Ga1 I1 Se8 Ti4 (R3m, No. 160)
functional: r2SCAN+rVV10
density: 3.77 g/cm³
energy above competing phases: 117 meV/atom
cohesive energy: 4.35 eV/atom
states at Fermi level: 0.29 per eV per atom

Cl1 O5 Y1 Zr2 (P2_1/c, No. 14), (1 0 0) surface
functional: r2SCAN meta-GGA
ionization potential: 6.8 eV

O2 Pb1 Zr2 (I4/mmm, No. 139)
functional: r2SCAN meta-GGA
elongation of the equilibrium shape: 1
flatness of the equilibrium shape: 1.12
share of the equilibrium shape on its main form of face: 36 %
mean surface energy of the equilibrium shape: 1.01 J/m²
formation energy of a 5 nm particle: -2.154 eV per atom
sphericity of the equilibrium shape: 0.95

Ir3 Sc5 (P6_3/mcm, No. 193)
functional: r2SCAN meta-GGA
density: 8.72 g/cm³
energy above competing phases: 42 meV/atom
cohesive energy: 6.07 eV/atom
states at Fermi level: 0.66 per eV per atom

As4 Li3 O12 (P-1, No. 2)
functional: r2SCAN meta-GGA
remark: the magnetic order is undecided
largest atomic moment: 0.40 μB
magnetisation: 0.06 T
lead of parallel spins over the best other order: 0.0 meV per magnetic atom

Hf5 In5 Ru8 (I4/m, No. 87)
functional: r2SCAN meta-GGA
formation energy: -0.4 eV/atom

Tc1 V2 (Cmmm, No. 65)
functional: r2SCAN meta-GGA
formation energy: -0.3 eV/atom

Al1 Br3 Y3 (Pm-3m, No. 221)
functional: r2SCAN+rVV10
density: 4.52 g/cm³
energy above competing phases: 43 meV/atom
cohesive energy: 4.39 eV/atom
states at Fermi level: 0.18 per eV per atom

N8 Nb1 Ti7 (Fm-3m, No. 225), neutral vacancy on the N sublattice (VN), N-rich chemical potentials
functional: r2SCAN meta-GGA
formation energy: 2.7 eV

B1 scandium monophosphide, (1 0 0) surface, slab: large
functional: the study of adsorption in HSE06+D4 (starting from r2SCAN's structures)
adsorption energy of H by HSE06+D4: 0.30 eV
adsorption energy of CO by HSE06+D4: -0.67 eV
adsorption energy of H less that of CO by HSE06+D4: 0.98 eV

O11 Ti6 (C2/m, No. 12)
functional: r2SCAN meta-GGA
volume: 11 Å³/atom
lab value: volume 11.48 Å³/atom (diffraction)

Hf21TlGe2C14Sb12 (R-3)
functional: r2SCAN meta-GGA
volume: 21 Å³/atom

O6 Pa2 Sr1 (Immm, No. 71), (0 1 0) surface
functional: r2SCAN meta-GGA
surface energy: 0.8 J/m2

Ga1 Te4 Y5 (C2/c, No. 15)
functional: r2SCAN+rVV10
formation energy: -1.5 eV/atom

KBiO3 (potassium bismuthate) (R-3, No. 148)
functional: the study of doping limits (r2SCAN, against HSE06's band edges)
p-type doping limit above the valence-band top: 1.91 eV
n-type doping limit below the conduction-band bottom: -1.51 eV

As1 Cs3 Ge3 (R3m, No. 160)
functional: HSE06 hybrid DFT
calculated least direct gap: 1.92 eV
calculated band gap with spin-orbit coupling: 1.80 eV
density: 3.85 g/cm³
energy above competing phases: 31 meV/atom

Ga2 Ir1 Ni1 (Fm-3m, No. 225), (3 3 1) surface, spin-unpolarized
functional: r2SCAN+rVV10
surface energy: 1.3 J/m2

Ba1 Hf1 O6 Sn1 Sr1 (F-43m, No. 216)
functional: r2SCAN meta-GGA
electronic permittivity by r2SCAN: 4.05

Nb5 Se4 (I4/m, No. 87)
functional: r2SCAN+rVV10
magnetic moment: 0.0 μB/atom

Cr1 N2 Ti1 (R-3m, No. 166)
functional: r2SCAN meta-GGA
density: 5.78 g/cm³
energy above competing phases: 30 meV/atom
cohesive energy: 5.81 eV/atom
states at Fermi level: 0.25 per eV per atom

RaMo6O12 (I4/m), (100) surface
functional: RPBE
adsorption energy of H by RPBE: -0.17 eV

BN (boron nitride) (R3m, No. 160)
functional: HSE06 hybrid DFT
calculated least direct gap: 9.42 eV
lab value: BN (hexagonal layered, P63/mmc): smallest direct gap 6.36 eV (film, 300 K, photocurrent excitation spectroscopy)

AlAs (aluminium arsenide) (P4_2/mnm, No. 136)
functional: HSE06 hybrid DFT
calculated band gap: 2.1 eV
lab value: AlAs (zinc blende, F-43m): band gap 2.15 eV (300 K, indirect)

Al1 Ge1 Mg1 N3 (P2_1, No. 4)
functional: HSEsol
calculated least direct gap: 4.62 eV
calculated band gap with spin-orbit coupling: 4.62 eV
density: 4.15 g/cm³
energy above competing phases: 12 meV/atom

Bi4 Cs1 Ni4 Te2 Y5 (P3m1, No. 156)
functional: r2SCAN+rVV10
magnetic moment: 0.0 μB/atom

O8 Rb1 Ti5 (Cm, No. 8)
functional: r2SCAN meta-GGA
volume: 13 Å³/atom

Bi1 Mg3 N1 (P6_3/mmc, No. 194)
functional: r2SCAN meta-GGA
bulk modulus: 75 GPa

Ba3 N1 Nb2 O6 (I4/mmm, No. 139)
functional: r2SCAN meta-GGA
formation energy: -2.8 eV/atom

Li2CdSiTe4 (I-4), (100) surface
functional: r2SCAN+rVV10
surface energy: 0.4 J/m2

cobalt(II) orthoborate kotoite
functional: r2SCAN meta-GGA
volume: 9 Å³/atom
lab value: volume 9.49 Å³/atom (diffraction)

Mg12TeS11 (Cmmm)
functional: r2SCAN meta-GGA
formation energy: -1.6 eV/atom

CaB5O7F3 (Cmc21), neutral O vacancy, O-rich
functional: r2SCAN meta-GGA
formation energy: 5.8 eV